ordered Ba₀.₅Ca₀.₅NbO₃ in P4/mmm / SevenNet-0 (machine-learned potential) / atomic volume: 14 Å3/atom
NiTi₂ in Fm3̄m / MACE-MPA-0 (machine-learned potential) / atomic volume: 16 Å3/atom [experimental value: NiTi2 (Fd-3m): volume 14.94 Å³/atom (diffraction)]
FeCoNi in P3m1 / SevenNet-0 (machine-learned potential) / atomic volume: 11 Å3/atom
GeC in P6̄m2 / GFN1-xTB (tight binding) / atomic volume: 13 Å3/atom
CoPd in P-6m2 / PBEsol / atomic volume: 13 Å3/atom
ordered MgS₀.₅Se₀.₅ in R3m / LDA / atomic volume: 24 Å3/atom
hcp Rh in P6₃/mmc / PBE / atomic volume: 14 Å3/atom [experimental value: Rh (Fm-3m): volume 13.75 Å³/atom (diffraction)]
InGa3As3Sb in Cm / PBEsol / atomic volume: 25 Å3/atom
In₅NP₃As in Imm2 / PET-OMat-S (machine-learned potential) / atomic volume: 25 Å3/atom
rock-salt BaTe in Fm-3m / r2SCAN+D3(BJ) / atomic volume: 43 Å3/atom [experimental value: volume 42.62 Å³/atom (diffraction)]
Y₂AlSi₂ in Immm / r2SCAN / atomic volume: 20 Å3/atom [experimental value: volume 20.17 Å³/atom (diffraction)]
α-GeSe / rev-vdW-DF2 / atomic volume: 24 Å3/atom [experimental value: volume 22.57 Å³/atom (diffraction)]
Co₂ZnGe in Fm3̄m / MACE-MPA-0 (machine-learned potential) / atomic volume: 12 Å3/atom
Li4Br3Cl in Pm-3m / PBEsol / atomic volume: 19 Å3/atom
SrCaTiSnO6 in Pmmm / MACE-MPA-0 (machine-learned potential) / atomic volume: 13 Å3/atom
In2AlAsSb2 in F222 / PBEsol / atomic volume: 24 Å3/atom
ordered Hf₀.₅Zr₀.₅N in Pmmn / PET-OMAD-S (machine-learned potential) / atomic volume: 12 Å3/atom
ScGe₂SbTe₅ in P3m1 / rVV10 / atomic volume: 31 Å3/atom
ordered WSe₁.₅Te₀.₅ in Pmc2₁ / LDA / atomic volume: 21 Å3/atom
TiSTe in P3m1 / r2SCAN+D3(BJ) / atomic volume: 23 Å3/atom
Mg2ZnS3 in P-3m1 / PBEsol / atomic volume: 17 Å3/atom
TaWO4 in Cmmm / PBE / atomic volume: 11 Å3/atom
GeHfSiO₆ in P2 / PBE / atomic volume: 18 Å3/atom
RuCoAl in Cmcm / PET-OMat-S (machine-learned potential) / atomic volume: 13 Å3/atom